Simulation summary

At the GGA-PBEsol level, In₂SeS in Pmn2₁ (remark: doubtful: it relaxed to a cell whose proportions differ from the given one's by over 8%; without LO-TO splitting) shows a highest optical phonon frequency at Γ of 296 cm^-1.

According to HSE, Zr2PdBi3 in P-4m2 (remark: without LO-TO splitting) has a highest optical phonon frequency at Γ of 168 cm^-1.

According to GGA-PBEsol, VCo₂ in Immm (remark: without LO-TO splitting) has a highest optical phonon frequency at Γ of 273 cm^-1.

At the r²SCAN level, Rb2MgH4 in I4/mmm (on the lattice of Cs2MgH4) (remark: without LO-TO splitting) shows a highest optical phonon frequency at Γ of 962 cm^-1.

According to r²SCAN, CsRbInGaO₄ in I4̄ (at 3 GPa) (remark: without LO-TO splitting) has a highest optical phonon frequency at Γ of 756 cm^-1.

According to GGA-PBEsol, Ta₂CO in P3m1 (remark: without LO-TO splitting) has a highest optical phonon frequency at Γ of 713 cm^-1.

According to r²SCAN, Ga₇P₃As₃Sb in R3m (-1.2% uniaxial strain along [0001]) (remark: without LO-TO splitting) has a highest optical phonon frequency at Γ of 382 cm^-1.

At the PET-OMat-S (machine-learned potential) level, MgZn₄S₄Se in R3m (remark: without LO-TO splitting) shows a highest optical phonon frequency at Γ of 376 cm^-1.

At the HSE06+D3(BJ) level, ZrS₂ in R3̄m (at 1.5 GPa) (remark: without LO-TO splitting) shows a highest optical phonon frequency at Γ of 348 cm^-1. Experiment gives ZrS2 (1T trigonal (phase I), P-3m1) at ambient pressure a highest zone-centre phonon of 332.7 cm⁻¹ (powder, Raman scattering).

At the GFN1-xTB (tight binding) level, In₅NP₂As₂ in R3m (-0.8% biaxial strain in the (0001) plane) (remark: without LO-TO splitting) shows a highest optical phonon frequency at Γ of 445 cm^-1.

At the GGA-PBEsol level, GeSi3 in R-3m (remark: without LO-TO splitting) shows a highest optical phonon frequency at Γ of 491 cm^-1. In the lab, Si0.75Ge0.25 (diamond-type random alloy, Fd-3m) shows a highest zone-centre phonon of 502 cm⁻¹ (film, 300 K, Raman scattering).

According to vdW-DF, NaGeAs in R3m (remark: without LO-TO splitting) has a highest optical phonon frequency at Γ of 250 cm^-1.

According to vdW-DF3-opt2, TeS₂ in R3̄m (remark: without LO-TO splitting) has a highest optical phonon frequency at Γ of 293 cm^-1.

At the GGA-PBEsol level, SrRhGa in P4/nmm (remark: without LO-TO splitting) shows a highest optical phonon frequency at Γ of 234 cm^-1.

According to PET-OMAD-S (machine-learned potential), Nb₄V₃Mo₂ in P3̄m1 (remark: without LO-TO splitting) has a highest optical phonon frequency at Γ of 246 cm^-1.

According to GGA-PBEsol, AlScInN3 in P2/m (remark: without LO-TO splitting) has a highest optical phonon frequency at Γ of 688 cm^-1.

At the PET-OMAD-S (machine-learned potential) level, Ag₂CdGeTe₂Se₂ in C2 (+0.75% biaxial strain in the (100) plane) (remark: without LO-TO splitting) shows a highest optical phonon frequency at Γ of 245 cm^-1.

At the PET-OMat-S (machine-learned potential) level, CuAl₅ in P2/m (remark: without LO-TO splitting) shows a highest optical phonon frequency at Γ of 339 cm^-1.

According to HSEsol, MgCo in P4/mmm (remark: without LO-TO splitting) has a highest optical phonon frequency at Γ of 294 cm^-1.

According to r²SCAN, LaGaSe2 in P21 (+3% biaxial strain in the (001) plane, other dimensions held) (remark: without LO-TO splitting) has a highest optical phonon frequency at Γ of 212 cm^-1.

At the r²SCAN level, Ca₂MgS₃ in Cc (remark: without LO-TO splitting) shows a highest optical phonon frequency at Γ of 314 cm^-1.

According to r2SCAN+D3(BJ), Ti₂SnS₃Se₃ in P3m1 (on the lattice of Hf2SnS3Se3) (remark: without LO-TO splitting) has a highest optical phonon frequency at Γ of 347 cm^-1.

At the r²SCAN level, AgCd₂InSe₂S₂ in Fmm2 (remark: without LO-TO splitting) shows a highest optical phonon frequency at Γ of 298 cm^-1.

At the r²SCAN level, Cd₄ZnS₄Se in R3m (+2.4% biaxial strain in the (0001) plane) (remark: without LO-TO splitting) shows a highest optical phonon frequency at Γ of 313 cm^-1.

At the PET-MAD-S 1.6 (machine-learned potential) level, Cs₂PtH₄ in I4/mmm (remark: without LO-TO splitting) shows a highest optical phonon frequency at Γ of 2041 cm^-1.

According to GGA-PBEsol, AuCdAlTe₃ in Cm (remark: without LO-TO splitting) has a highest optical phonon frequency at Γ of 316 cm^-1.

According to PET-OMAD-S (machine-learned potential), Pd₃Zn in Pm3̄m (+0.75% biaxial strain in the (001) plane) (remark: without LO-TO splitting) has a highest optical phonon frequency at Γ of 228 cm^-1.

According to PET-OMAD-S (machine-learned potential), Zn₂Y₂Cu₂As₃P in Cm (-1% biaxial strain in the (001) plane) (remark: without LO-TO splitting) has a highest optical phonon frequency at Γ of 295 cm^-1.

According to SevenNet-l3i5+D3(BJ) (machine-learned potential), Cu₂InAlSe₄ in I4̄ (+1.5% biaxial strain in the (001) plane) (remark: without LO-TO splitting) has a highest optical phonon frequency at Γ of 343 cm^-1.

According to PET-OMAD-S (machine-learned potential), Pb₄SnS₃Se₂ in Imm2 (remark: without LO-TO splitting) has a highest optical phonon frequency at Γ of 205 cm^-1.

According to HSE, MgYNi₂Bi₂ in P3̄m1 (remark: without LO-TO splitting) has a highest optical phonon frequency at Γ of 248 cm^-1.

According to HSE12s, SrZn₂GaSi in I4mm (remark: without LO-TO splitting) has a highest optical phonon frequency at Γ of 314 cm^-1.